According to SevenNet-l3i5 (machine-learned potential), Ta (space group Fm-3m) has a volume of 19 Å³ per atom. In the lab, Ta (P-421m) shows a volume of 18.44 Å³/atom (295 K, diffraction).